Calculated properties

Hg2SeS [P-4m2] by PBEsol → shear modulus (Hill average) 14.42 GPa, Young's modulus (Hill average) 39.81 GPa, highest zone-centre vibration of the computed cell 254.1 cm⁻¹, energy of mixing from HgS and HgSe in the F-43m structure 4.963 meV/atom, Poisson's ratio (Hill average) 0.380, longitudinal speed of sound in a polycrystal 3.093 km/s
Cs2ICl [P4/mmm] by PBEsol → shear modulus (Hill average) 8.75 GPa, Young's modulus (Hill average) 21.86 GPa, highest zone-centre vibration of the computed cell 92.70 cm⁻¹, Poisson's ratio (Hill average) 0.249, longitudinal speed of sound in a polycrystal 2.442 km/s, transverse speed of sound in a polycrystal 1.412 km/s
rock-salt ScSe [Fm-3m] by PET-OMAD-S (machine-learned potential) → shear modulus (Hill average) 41.83 GPa, Young's modulus (Hill average) 109.5 GPa, elastic constant C11 229.2 GPa, elastic constant C12 28.78 GPa, elastic constant C44 21.14 GPa, highest zone-centre vibration of the computed cell 249.5 cm⁻¹
GeSSe [P3m1] by PBEsol+D3 → shear modulus (Hill average) 21.97 GPa, Young's modulus (Hill average) 55.98 GPa, elastic constant C11 131.4 GPa, elastic constant C12 48.52 GPa, elastic constant C13 20.83 GPa, elastic constant C33 31.32 GPa
WSiC2 [P63mc] by PET-OMat-S (machine-learned potential) → shear modulus (Hill average) 88.19 GPa, Young's modulus (Hill average) 232.8 GPa, elastic constant C11 346.3 GPa, elastic constant C12 200.9 GPa, elastic constant C13 91.84 GPa, elastic constant C33 480.9 GPa
Si2As2O [Cmc21] by PET-OMAD-S (machine-learned potential) → shear modulus (Hill average) 33.53 GPa, Young's modulus (Hill average) 74.82 GPa, Poisson's ratio (Hill average) 0.116, longitudinal speed of sound in a polycrystal 4.532 km/s, transverse speed of sound in a polycrystal 2.988 km/s, elastic Debye temperature 361.0 K
SiC [P3m1] by PBEsol → shear modulus (Hill average) 167.2 GPa, Young's modulus (Hill average) 394.9 GPa, elastic constant C11 479.7 GPa, elastic constant C12 87.80 GPa, elastic constant C13 55.28 GPa [measured: SiC (alpha, P63mc): shear modulus = 192 GPa (293 K); SiC (phase not stated): Young's modulus = 410 GPa (dense ceramic)]
ZnHgSe2 [R3m] by Stillinger-Weber (force field) → shear modulus (Hill average) 22.44 GPa, Young's modulus (Hill average) 59.75 GPa, elastic constant C11 100.6 GPa, elastic constant C12 46.98 GPa, elastic constant C13 38.57 GPa, elastic constant C33 84.48 GPa
HgLiP [F-43m] by PBEsol → shear modulus (Hill average) 35.33 GPa, Young's modulus (Hill average) 88.76 GPa, elastic constant C11 98.93 GPa, elastic constant C12 41.52 GPa, elastic constant C44 40.60 GPa, Poisson's ratio (Hill average) 0.256
MoSi2-type Au2Al [I4/mmm] by CHGNet 0.3.0 (machine-learned potential) (remark: doubtful: it relaxed to a cell whose proportions differ from the given one's by over 8%) → shear modulus (Hill average) 4.63 GPa, Young's modulus (Hill average) 13.69 GPa, elastic constant C11 100.7 GPa, elastic constant C12 100.4 GPa, elastic constant C13 118.1 GPa, elastic constant C33 207.5 GPa
cristobalite-type boron arsenate [I-4] by PBEsol → shear modulus (Hill average) 40.98 GPa, Young's modulus (Hill average) 97.43 GPa, elastic constant C11 113.3 GPa, elastic constant C12 -11.91 GPa, elastic constant C13 44.62 GPa
cadmium(II) telluride by PBEsol → shear modulus (Hill average) 14.07 GPa, Young's modulus (Hill average) 37.96 GPa, elastic constant C11 53.22 GPa, elastic constant C12 36.18 GPa, elastic constant C44 19.69 GPa [measured: shear modulus = 14 GPa (polycrystal, 298 K), Young's modulus = 37 GPa (zincblende), C11 = 53.5 GPa (300 K), C12 = 36.8 GPa (298 K), C44 = 20.4 GPa (cubic)]
rock-salt potassium bromide by PBE → shear modulus (Hill average) 7.51 GPa, Young's modulus (Hill average) 19.02 GPa, elastic constant C11 30.51 GPa, elastic constant C12 5.06 GPa, elastic constant C44 5.20 GPa [measured: shear modulus = 7.9 GPa (298 K, Hill average of single-crystal elastic constants, ultrasonic), Young's modulus = 26.9 GPa (cubic, single crystal), C11 = 35 GPa (NaCl type, single crystal), C12 = 5.8 GPa (adiabatic), C44 = 5.1 GPa (NaCl structure, 298 K, adiabatic)]
MgZnSe2 [R-3m] by PET-MAD-S 1.6 (machine-learned potential) → shear modulus (Hill average) 31.66 GPa, Young's modulus (Hill average) 82.74 GPa, elastic constant C11 120.9 GPa, elastic constant C12 51.84 GPa, elastic constant C13 41.69 GPa, elastic constant C33 130.0 GPa
CuMo3 [Pm-3m] by PET-OMAD-S (machine-learned potential) → shear modulus (Hill average) 59.27 GPa, Young's modulus (Hill average) 163.8 GPa, elastic constant C11 257.7 GPa, elastic constant C12 218.6 GPa, elastic constant C44 119.0 GPa, Poisson's ratio (Hill average) 0.382
cassiterite (stannic oxide), initial structure: rutile by PET-OMAD-S (machine-learned potential) → shear modulus (Hill average) 61.44 GPa, Young's modulus (Hill average) 165.7 GPa, elastic constant C11 194.0 GPa, elastic constant C12 178.6 GPa, elastic constant C13 136.5 GPa, elastic constant C33 387.4 GPa [measured: shear modulus = 101.67 GPa (rutile, 298 K, Hill average from single-crystal constants, ultrasonic pulse), Young's modulus = 263 GPa (298 K), C11 = 261.7 GPa (cassiterite (rutile structure), 298 K), C12 = 177.2 GPa (single crystal), C13 = 156 GPa (single crystal, ultrasonic pulse superposition), C33 = 449 GPa (single crystal, ultrasonic pulse superposition)]
HfSiC2 [P3m1], uniaxial [1-100] strain of -0.8% by PBEsol → shear modulus (Hill average) 60.35 GPa, Young's modulus (Hill average) 162.2 GPa, energy relative to the unstrained cell 0.589 meV/atom, uniaxial stress, positive in tension -1.654 GPa, Poisson's ratio (Hill average) 0.344
GeCoSi [F-43m] by PET-OMat-S (machine-learned potential) → shear modulus (Hill average) 53.80 GPa, Young's modulus (Hill average) 143.8 GPa, elastic constant C11 209.1 GPa, elastic constant C12 115.4 GPa, elastic constant C44 58.97 GPa, Poisson's ratio (Hill average) 0.337
Ca3Sr [Pm-3m] by PET-OMAD-S (machine-learned potential) → shear modulus (Hill average) 7.91 GPa, Young's modulus (Hill average) 20.37 GPa, highest zone-centre vibration of the computed cell 151.8 cm⁻¹, energy of mixing from Ca and Sr in the Fm-3m structure 11.44 meV/atom, Poisson's ratio (Hill average) 0.287, longitudinal speed of sound in a polycrystal 3.639 km/s
AgCuAl2 [R3m] by EAM (force field) (remark: doubtful: it relaxed to a cell whose proportions differ from the given one's by over 8%) → shear modulus (Hill average) 35.23 GPa, Young's modulus (Hill average) 95.47 GPa, elastic constant C11 166.3 GPa, elastic constant C12 88.63 GPa, elastic constant C13 78.34 GPa, elastic constant C33 165.0 GPa
Ag2Ga3 [P-3m1] by PET-OMat-S (machine-learned potential) → shear modulus (Hill average) 8.33 GPa, Young's modulus (Hill average) 23.99 GPa, elastic constant C11 79.97 GPa, elastic constant C12 58.03 GPa, elastic constant C13 55.01 GPa, elastic constant C33 93.65 GPa
Al2PSb [P-4m2], uniaxial [100] strain of +1% by PBEsol → shear modulus (Hill average) 35.94 GPa, Young's modulus (Hill average) 91.26 GPa, energy relative to the unstrained cell 0.734 meV/atom, uniaxial stress, positive in tension 0.962 GPa, Poisson's ratio (Hill average) 0.270
L12 yttrium trialuminide [Pm-3m] by PET-MAD-S 1.6 (machine-learned potential) → shear modulus (Hill average) 59.31 GPa, Young's modulus (Hill average) 138.5 GPa, elastic constant C11 138.6 GPa, elastic constant C12 34.96 GPa, elastic constant C44 64.92 GPa, Poisson's ratio (Hill average) 0.168
Hg4Se3S [P-43m] by PBEsol → shear modulus (Hill average) 14.27 GPa, Young's modulus (Hill average) 39.32 GPa, highest zone-centre vibration of the computed cell 235.8 cm⁻¹, energy of mixing from HgS and HgSe in the F-43m structure 3.558 meV/atom, Poisson's ratio (Hill average) 0.378, longitudinal speed of sound in a polycrystal 3.028 km/s